ZnO in F-43m by GGA-PBE → bulk modulus K 130 GPa [measured: ZnO (hexagonal, P63mc): bulk modulus 143 GPa (293 K, polycrystal average from single-crystal data)]
B3 AlAs, at 3 GPa by GGA-PBEsol → computed minimum vertical band gap 2.196 eV [measured: AlAs (F-43m) at ambient pressure: smallest direct gap 3.13 eV]
rhombohedral Ca1 Ge2 in R-3m, #166, same cell size and shape as CaSi₂ by GGA-PBEsol → electronic DOS in a window of about ±0.2 eV centered on the Fermi energy 0.214 states/eV per atom, avg. Fermi velocity v_F 4.511 10⁵ m/s, Drude plasma energy ħω_p averaged over directions 2.444 eV, c-axis Drude plasma frequency 3.048 eV, direction-averaged resistivity scaling figure of merit (ρ_0λ) 44.75 10⁻¹⁶ Ω m², ρλ perpendicular to the c-axis 54.44 10⁻¹⁶ Ω m²
zinc-blende AlSb, biaxially strained by +1% in the (001) plane by PET-OMat-S (machine-learned potential) → average volume per atom 30.5 A^3/atom [measured: unstrained AlSb (F-43m): volume 28.86 Å³/atom (diffraction)]
cubic Ag1 Ni2 Sn1 in Fm-3m, #225 by LDA → lowest Γ-point phonon frequency excluding acoustic modes (imaginary reported as negative) 154.3 1/cm
face-centered cubic Ir by GGA-PBE → bulk modulus K 361 GPa [measured: bulk modulus 355 GPa]
zinc-blende GaAs in F-43m, #216, biaxially strained by -3% in the (111) plane by bond-order (force field) → E_strained − E_unstrained 20.72 meV/atom, mean in-plane stress σ_∥ (positive = tensile) -5.025 GPa
NaCl-type YAs by GGA-PBEsol → crystal density 5.728 g/cm3, mean nearest-neighbour (NN) spacing 2.874 Å, lattice parameter along the a axis 5.749 Å, ⟨d⟩ from the As site to its 6 NNs 2.874 Å [measured: density 5.59 g/cm³ (cubic), a = 5.796 Å (NaCl structure)]
rock-salt NaCl, +1.6% [110] uniaxial strain by HSE06@PBE → computed minimum vertical band gap 6.415 eV [measured: unstrained NaCl (Fm-3m): band gap 8.77 eV (direct)]
double perovskite Cs₂NaBiCl₆, same cell size and shape as Cs₂AgBiCl₆ by GGA-PBEsol → computed band gap 3.68 eV [measured: unstrained Cs2NaBiCl6 (Fm-3m): optical gap 3.1 eV (powder, diffuse reflectance)]
A15 Nb₃Sb by GGA-PBEsol (remark: doubtful) → electronic DOS in a window of about ±0.4 eV centered on the Fermi energy 0.575 states/eV per atom
rock-salt HfB by GGA-PBEsol → formation enthalpy -0.42 eV atom⁻¹ [measured: HfB (phase not stated): formation enthalpy -47 kcal/mol (298 K)]